Computed values

Q: What does SevenNet-l3i5 (machine-learned potential) give for K₄PbI₆ (Pbam)?
A: The cell volume per atom is 44.6 Å³/atom.

Q: What does rigid-ion Morse (force field) give for ScAlO3 (I4/mcm)?
A: The cell volume per atom is 9.9 Å³/atom.
In experiments on ScAlO3 (Pnma), the volume is 9.30 Å³/atom (293 K, diffraction).

Q: What does PET-OMat-S (machine-learned potential) give for AlGa2P3O12 (C2)?
A: The cell volume per atom is 13.6 Å³/atom.

Task: estimate the PET-OMat-S (machine-learned potential) result for MgSnSe₂ (Pmn2₁) (remark: doubtful: the cell's symmetry or starting geometry may have kept it from a lower structure).
Answer: cell volume per atom 30.5 Å³/atom

Q: What does PET-MAD-S 1.6 (machine-learned potential) give for cubic dititanium carbide ((110) biaxial strain, ε = -0.8%)?
A: The cell volume per atom is 13.1 Å³/atom.

Q: What does CHGNet 0.3.0 (machine-learned potential) give for Ag6AlBi (Pmm2) (+0.75% uniaxial strain along [010])?
A: The cell volume per atom is 19.5 Å³/atom.

Q: What does SevenNet-0+D3(BJ) (machine-learned potential) give for ScInGa₂O₆ (R3)?
A: The cell volume per atom is 11.1 Å³/atom.

Task: estimate the PBE+D3(BJ) result for TaMoSn₂S₈ (Pmm2) ((010) biaxial strain, ε = +0.5%).
Answer: cell volume per atom 20.7 Å³/atom